First-principles data

cobalt metal (Fm-3m, no. 225)
functional: WC
volume: 11 Å³ per atom
measured: volume = 11.17 Å³/atom (diffraction)

thortveitite-type In2Ge2O7 (C2/m), at 1.5 GPa
functional: PET-MAD-S 1.6+D3(BJ) (machine-learned potential)
volume: 13 Å³ per atom
measured: In2Ge2O7 (C2/m) at ambient pressure: volume = 12.73 Å³/atom (300 K, diffraction)

IrSi2 (Fm-3m, no. 225), +1.2% uniaxial deformation along [001]
functional: optB88-vdW
volume: 16 Å³ per atom

GeZnO2 (P3m1, no. 156)
functional: DFT-LDA
volume: 14 Å³ per atom

IrCo (R-3m, no. 166), -0.8% uniaxial deformation along [11-20]
functional: PET-OMat-S (machine-learned potential)
remark: not the ground state
volume: 13 Å³ per atom

ordered Hf0.2Zr0.8O2 (I4/m, no. 87), (100) biaxial strain, ε = +1%
functional: SevenNet-l3i5 (machine-learned potential)
volume: 11 Å³ per atom

IrCoAl2 (Fm-3m, no. 225), -1% uniaxial deformation along [111]
functional: DFT (PBEsol)
volume: 12 Å³ per atom

pyrochlore lanthanum dititanate (Fd-3m, no. 227), +3% uniaxial deformation along [110]
functional: DFT (PBE)
volume: 13 Å³ per atom
measured: unstrained La2Ti2O7 (P21): volume = 12.65 Å³/atom (diffraction)

PtNi2Fe3 (P3m1, no. 156)
functional: EAM (force field)
volume: 11 Å³ per atom

SrZn2Ge2 (I4/mmm, no. 139), external pressure of 1 GPa
functional: r2SCAN meta-GGA
volume: 20 Å³ per atom

RuCo (Pm-3m)
functional: SevenNet-l3i5 (machine-learned potential)
volume: 12 Å³ per atom

B2NP (P-6m2, no. 187), external pressure of 6 GPa
functional: GFN1-xTB (tight binding)
remark: doubtful: it relaxed to a cell whose proportions differ from the given one's by over 8%
volume: 10 Å³ per atom

Be2Si (Fm-3m), +1% biaxial strain in the (001) plane
functional: DFT-LDA
volume: 12 Å³ per atom

CaV2O6 (C2/m), at 3 GPa
functional: DFT-LDA
volume: 11 Å³ per atom

Se (Pmma), +0.75% biaxial strain in the (010) plane
functional: PET-OMat-S (machine-learned potential)
remark: doubtful: it relaxed to a cell whose proportions differ from the given one's by over 8%
volume: 26 Å³ per atom
measured: unstrained Se (P21/c): volume = 30.28 Å³/atom (diffraction)

SiCO4 (P21)
functional: PET-MAD-S 1.6 (machine-learned potential)
volume: 11 Å³ per atom

InAl2Bi3 (P3m1, no. 156)
functional: DFT (PBEsol)
volume: 34 Å³ per atom

WMoS2Se2 (P3m1, no. 156), (0001) biaxial strain, ε = -4.5%
functional: DFT-LDA
volume: 17 Å³ per atom

Mg2ScPO2 (I4/mmm, no. 139), external pressure of 16 GPa
functional: SevenNet-0 (machine-learned potential)
volume: 12 Å³ per atom

Ti2CN (P3m1, no. 156)
functional: DFT (PBE)
volume: 10 Å³ per atom

rubidium hexafluoroarsenate(V) (R-3, no. 148)
functional: DFT (PBEsol)
volume: 15 Å³ per atom

CdZn2O3 (I-4m2, no. 119), (001) biaxial strain, ε = -0.75%
functional: PET-MAD-S 1.6+D3(BJ) (machine-learned potential)
volume: 13 Å³ per atom

Ba2PbZr3O9 (P4/mmm, no. 123)
functional: DFT (PBE)
remark: doubtful
volume: 15 Å³ per atom

GaBP2 (Ima2, no. 46)
functional: DFT (PBEsol)
volume: 16 Å³ per atom